First-principles data

Calculations on Mg2SnTiO6 (space group P4/mmm) with PBE yield a directional harmonic mean hole mass ⟨1/m<sub>h</sub>*⟩⁻¹ of 1.353 m0.
With PBE, we obtain for rhombohedral C<sub>2</sub>HfSi (space group No. 160) (remark: doubtful) a directional harmonic mean hole mass ⟨1/m<sub>h</sub>*⟩⁻¹ of 1.349 m0.
Calculations on Mg4Te3S (space group Cm) with PBEsol yield a directional harmonic mean hole mass ⟨1/m<sub>h</sub>*⟩⁻¹ of 0.495 m0.
Calculations on trigonal GaN<sub>3</sub>Sc<sub>2</sub> (space group No. 164) (+1.2% (0001) biaxial strain) with PBEsol yield a directional harmonic mean hole mass ⟨1/m<sub>h</sub>*⟩⁻¹ of 0.666 m0, a ΔE vs. the undeformed cell of 4.659 meV per atom and an average in-plane stress (tensile positive) of 5.814 GPa.
With PBEsol, we obtain for GaAlN2 (space group P3m1) (+0.5% biaxial strain in the (0001) plane) (remark: doubtful) a directional harmonic mean hole mass ⟨1/m<sub>h</sub>*⟩⁻¹ of 0.954 m0.
With mBJ, we obtain for MgZnGe2O6 (space group R3) (+2.4% uniaxial strain along [11-20], other dimensions held) a directional harmonic mean hole mass ⟨1/m<sub>h</sub>*⟩⁻¹ of 2.362 m0.
With PBEsol, we obtain for tetragonal HfO<sub>6</sub>Sr<sub>2</sub>Zr (space group No. 123) (remark: doubtful) a directional harmonic mean hole mass ⟨1/m<sub>h</sub>*⟩⁻¹ of 1.257 m0.
With PBE, we obtain for cubic Ag<sub>2</sub>Br<sub>6</sub>Se (space group No. 225) a directional harmonic mean hole mass ⟨1/m<sub>h</sub>*⟩⁻¹ of 0.920 m0.
With PBE, we obtain for cubic ordered In<sub>0.75</sub>Al<sub>0.25</sub>P (space group No. 215) a directional harmonic mean hole mass ⟨1/m<sub>h</sub>*⟩⁻¹ of 0.224 m0.
With LDA, we obtain for orthorhombic calcium metaniobate (space group No. 60) (+0.75% (001) biaxial strain) (remark: doubtful) a directional harmonic mean hole mass ⟨1/m<sub>h</sub>*⟩⁻¹ of 2.157 m0.
With GFN1-xTB (tight binding), we obtain for orthorhombic Ge<sub>5</sub>Si (space group No. 44) (+1% (001) biaxial strain) (remark: doubtful: the gap is so narrow that the bands may be inverted) a directional harmonic mean hole mass ⟨1/m<sub>h</sub>*⟩⁻¹ of 0.049 m0.
With PBE+D3(BJ), we obtain for a sheet of Bi4S3Te3 (+0.8% biaxial strain in its plane) (remark: doubtful) a directional harmonic mean hole mass ⟨1/m<sub>h</sub>*⟩⁻¹ of 0.286 m0.
With r2SCAN, we obtain for orthorhombic GeO<sub>8</sub>Si<sub>2</sub>Ti (space group No. 71) (-2% (100) biaxial strain) a directional harmonic mean hole mass ⟨1/m<sub>h</sub>*⟩⁻¹ of 1.358 m0, a ΔE vs. the undeformed cell of 11.59 meV per atom and an average in-plane stress (tensile positive) of -10.36 GPa.
Calculations on OsSnO (space group Pmn21) (+2.4% biaxial strain in the (001) plane) with PBEsol (remark: doubtful) yield a directional harmonic mean hole mass ⟨1/m<sub>h</sub>*⟩⁻¹ of 2.554 m0.
Calculations on monoclinic ordered Mg<sub>0.75</sub>Zn<sub>0.25</sub>S (space group No. 12) with LDA (remark: doubtful) yield a directional harmonic mean hole mass ⟨1/m<sub>h</sub>*⟩⁻¹ of 0.710 m0.
With r2SCAN, we obtain for Mg3Zn5S8 (space group Pm) (+2% biaxial strain in the (100) plane, other dimensions held) a directional harmonic mean hole mass ⟨1/m<sub>h</sub>*⟩⁻¹ of 0.598 m0, a ΔE vs. the undeformed cell of 7.762 meV per atom and an average in-plane stress (tensile positive) of 2.947 GPa.
Calculations on monoclinic ordered Si<sub>1.5</sub>Ge<sub>1.5</sub>N<sub>4</sub> (space group No. 6) (-2.25% (001) biaxial strain) with r2SCAN (remark: doubtful) yield a directional harmonic mean hole mass ⟨1/m<sub>h</sub>*⟩⁻¹ of 7.615 m0.
Calculations on In3AlO6 (space group R3) (+0.75% uniaxial strain along [1-100]) with PBEsol (remark: doubtful) yield a directional harmonic mean hole mass ⟨1/m<sub>h</sub>*⟩⁻¹ of 2.315 m0.
Calculations on trigonal AlGa<sub>5</sub>N<sub>6</sub> (space group No. 156) with r2SCAN yield a directional harmonic mean hole mass ⟨1/m<sub>h</sub>*⟩⁻¹ of 0.558 m0.
With PBEsol, we obtain for tetragonal strontium metaplumbate (space group No. 140) (remark: doubtful: the gap is so narrow that the bands may be inverted) a directional harmonic mean hole mass ⟨1/m<sub>h</sub>*⟩⁻¹ of 0.605 m0.
Calculations on monoclinic lithium manganese dioxide (space group No. 13) (pressurized to 4 GPa) with PBE yield a directional harmonic mean hole mass ⟨1/m<sub>h</sub>*⟩⁻¹ of 0.814 m0 and a largest on-site spin moment of 3.417 Bohr magnetons. In the lab, LiMnO2 (Pmmn) shows an ordered moment of 3.69 μB (for Mn, at 11 K, by neutron diffraction, on a powder).
With rev-vdW-DF2, we obtain for monoclinic Ge<sub>4</sub>S<sub>2</sub>SeTe (space group No. 6) (ε<sub>biax</sub> = +2% in the (001) plane, all other strains zero) a directional harmonic mean hole mass ⟨1/m<sub>h</sub>*⟩⁻¹ of 0.374 m0 and an average in-plane stress (tensile positive) of 1.657 GPa.
Calculations on cubic Ba<sub>2</sub>O<sub>6</sub>TiZr (space group No. 225) with AM05 yield a directional harmonic mean hole mass ⟨1/m<sub>h</sub>*⟩⁻¹ of 1.147 m0.
Calculations on hexagonal zinc monosulfide (space group No. 186) (ε<sub>biax</sub> = +1.6% in the (0001) plane, all other strains zero) with r2SCAN yield a directional harmonic mean hole mass ⟨1/m<sub>h</sub>*⟩⁻¹ of 0.446 m0, a ΔE vs. the undeformed cell of 5.535 meV per atom and an average in-plane stress (tensile positive) of 2.938 GPa. When unstrained ZnS (phase not stated) is measured, the hole mass is 0.57 m_e (weighted average).
Calculations on trigonal ordered Mg<sub>0.75</sub>Zn<sub>0.25</sub>Se (space group No. 156) with PBEsol yield a directional harmonic mean hole mass ⟨1/m<sub>h</sub>*⟩⁻¹ of 0.424 m0.
Calculations on anti-CdCl2-type dicesium oxide (-1.5% (0001) biaxial strain) with r2SCAN yield a directional harmonic mean hole mass ⟨1/m<sub>h</sub>*⟩⁻¹ of 2.376 m0.
With PBE, we obtain for rhombohedral BaBr<sub>6</sub>Cs<sub>4</sub> (space group No. 167) (remark: doubtful) a directional harmonic mean hole mass ⟨1/m<sub>h</sub>*⟩⁻¹ of 2.284 m0.
Calculations on monoclinic Al<sub>4</sub>BGaN<sub>6</sub> (space group No. 8) (pressurized to 6 GPa) with PBE yield a directional harmonic mean hole mass ⟨1/m<sub>h</sub>*⟩⁻¹ of 0.819 m0.
With LDA, we obtain for monoclinic Al<sub>2</sub>B<sub>3</sub>InN<sub>6</sub> (space group No. 8) (remark: doubtful) a directional harmonic mean hole mass ⟨1/m<sub>h</sub>*⟩⁻¹ of 1.022 m0.
Calculations on Sn3GeSi2N8 (space group Pm) (+0.75% biaxial strain in the (100) plane) with PBEsol (remark: doubtful) yield a directional harmonic mean hole mass ⟨1/m<sub>h</sub>*⟩⁻¹ of 1.635 m0.
With LDA, we obtain for orthorhombic ordered Zr<sub>0.25</sub>Hf<sub>0.75</sub>O<sub>2</sub> (space group No. 21) (remark: doubtful) a directional harmonic mean hole mass ⟨1/m<sub>h</sub>*⟩⁻¹ of 1.117 m0.
With rev-vdW-DF2, we obtain for tetragonal ordered W<sub>0.75</sub>Mo<sub>0.25</sub>O<sub>3</sub> (space group No. 107) (+1.6% strain along the [001] axis, no transverse cell relaxation) (remark: doubtful) a directional harmonic mean hole mass ⟨1/m<sub>h</sub>*⟩⁻¹ of 1.596 m0.